Simulation summary

At the rSCAN level, GaCuSi2O6 (space group R3) (+2% biaxial strain in the (0001) plane, other dimensions held) (remark: doubtful) shows a hole effective mass mh* harmonically averaged over directions of 4.468 mₑ.
At the r2SCAN meta-GGA level, ordered Mg0.5Hg0.5SnO3 (space group R3) shows a hole effective mass mh* harmonically averaged over directions of 2.112 mₑ.
According to rev-vdW-DF2, Bi2S2Te (space group Immm) (remark: doubtful) has a hole effective mass mh* harmonically averaged over directions of 0.390 mₑ.
According to TM, Ca2Si3O8 (space group C2/m) has a hole effective mass mh* harmonically averaged over directions of 2.358 mₑ.
According to optPBE-vdW, YTaO4 (space group Cmc21) (remark: doubtful) has a hole effective mass mh* harmonically averaged over directions of 2.219 mₑ.
At the TM level, 9R-ZnS (space group R3m) (remark: doubtful: the cell isn't fully relaxed) shows a hole effective mass mh* harmonically averaged over directions of 0.461 mₑ. In the lab, ZnS (phase not stated) shows a hole mass of 0.58 m_e.
According to DFT (PBEsol), Sr2TeSeV4O16 (space group C2/m) (+1.5% uniaxial strain along [100]) (remark: doubtful) has a hole effective mass mh* harmonically averaged over directions of 3.205 mₑ.
According to WC, SrLi2GeS3Se (space group Cm) has a hole effective mass mh* harmonically averaged over directions of 0.791 mₑ.
At the r2SCAN meta-GGA level, Cd5BeS3Te3 (space group Cm) (-2.4% biaxial strain in the (001) plane) shows a hole effective mass mh* harmonically averaged over directions of 0.348 mₑ, an E_strained − E_unstrained of 7.341 meV atom⁻¹ and an average in-plane normal stress (+ tensile, − compressive) of -1.715 GPa.
At the MGGAC level, ordered MgHf0.5Zr0.5N2 (space group P2/m) (-1% biaxial strain in the (001) plane) shows a hole effective mass mh* harmonically averaged over directions of 0.506 mₑ.
According to r2SCAN meta-GGA, ordered PbMgS0.5Se1.5 (space group P4mm) (-1.5% biaxial strain in the (110) plane) has a hole effective mass mh* harmonically averaged over directions of 0.328 mₑ, an E_strained − E_unstrained of 4.895 meV atom⁻¹ and an average in-plane normal stress (+ tensile, − compressive) of -2.167 GPa.
At the DFT (PBEsol) level, Rb3TlNa2Li2Te4 (space group Fmm2) shows a hole effective mass mh* harmonically averaged over directions of 0.852 mₑ.
At the DFT (PBEsol) level, PbGaKS4 (space group I-4) (on the lattice of KGaSnS4) (remark: doubtful) shows a hole effective mass mh* harmonically averaged over directions of 1.647 mₑ.
At the rev-vdW-DF2 level, MnGeO2 (space group Cmc21) (+1% biaxial strain in the (010) plane) (remark: doubtful) shows a hole effective mass mh* harmonically averaged over directions of 1.736 mₑ.
According to r2SCAN meta-GGA, Sr2GeO2Te2 (space group C2/m) has a hole effective mass mh* harmonically averaged over directions of 0.380 mₑ.
According to PBEsol+D3(BJ), Bi2O2Se (space group I4/mmm) (-0.75% uniaxial strain along [100]) has a hole effective mass mh* harmonically averaged over directions of 0.460 mₑ. As measured, unstrained Bi2O2Se (I4/mmm) has a hole mass of 0.3 m_e (single crystal, transverse, ARPES).
According to vdW-DF3-opt2, AlGeS3 (space group P-31m) has a hole effective mass mh* harmonically averaged over directions of 0.942 mₑ.
At the rev-vdW-DF2 level, SrBi2O4 (space group C2/m) (remark: doubtful) shows a hole effective mass mh* harmonically averaged over directions of 2.236 mₑ.
At the DFT (PBEsol) level, GaIn5P5As (space group Pmm2) shows a hole effective mass mh* harmonically averaged over directions of 0.112 mₑ.
According to DFT (PBEsol), PdCs2S2 (space group Immm) (on the lattice of Cs2PdSe2) (remark: doubtful) has a hole effective mass mh* harmonically averaged over directions of 1.393 mₑ.
According to DFT (PBEsol), BiInK2I6 (space group R3) has a hole effective mass mh* harmonically averaged over directions of 0.161 mₑ.
At the rSCAN level, ordered AlP0.2As0.4Sb0.4 (space group I-4m2) shows a hole effective mass mh* harmonically averaged over directions of 0.248 mₑ.
At the r²SCAN+D3(BJ) level, stibnite-type Bi2S3 (-1% uniaxial strain along [001]) shows a hole effective mass mh* harmonically averaged over directions of 2.167 mₑ, an E_strained − E_unstrained of 0.480 meV atom⁻¹ and a longitudinal stress in uniaxial tension (+) or compression (−) of -0.584 GPa.
According to vdW-DF3-opt1, Si6H16O4P2 (space group P-1) (remark: doubtful) has a hole effective mass mh* harmonically averaged over directions of 1.871 mₑ.
According to r²SCAN+D3(BJ), CIN (space group R3m) (at 2 GPa) has a hole effective mass mh* harmonically averaged over directions of 2.588 mₑ.
At the r²SCAN+D3(BJ) level, C4H4TlI3N2 (space group P-1) (+1.5% uniaxial strain along [010]) (remark: doubtful) shows a hole effective mass mh* harmonically averaged over directions of 2.861 mₑ.
At the r2SCAN meta-GGA level, SnAuScS3 (space group Cmcm) shows a hole effective mass mh* harmonically averaged over directions of 0.359 mₑ.
According to TASK, AgScSe2 (space group R-3m) has a hole effective mass mh* harmonically averaged over directions of 0.320 mₑ.
At the HSE06 hybrid DFT level, V2OH2F2 (space group C2/c) (+3.6% shear strain between [010] and [001]) (remark: doubtful) shows a hole effective mass mh* harmonically averaged over directions of 4.404 mₑ.
According to DFT (PBEsol), CaB2Se4 (space group Cccm) (on the lattice of CaB2S4) (remark: doubtful) has a hole effective mass mh* harmonically averaged over directions of 0.399 mₑ.
At the DFT (PBEsol) level, Li4Nb4SO7 (space group Cm) (+0.75% biaxial strain in the (001) plane) shows a hole effective mass mh* harmonically averaged over directions of 0.691 mₑ, an E_strained − E_unstrained of 0.920 meV atom⁻¹ and an average in-plane normal stress (+ tensile, − compressive) of 2.281 GPa.
At the DFT-LDA level, rhombohedral KNbO3 (space group R3m) (-4.5% biaxial strain in the (11-20) plane, other dimensions held) (remark: doubtful) shows a hole effective mass mh* harmonically averaged over directions of 1.313 mₑ.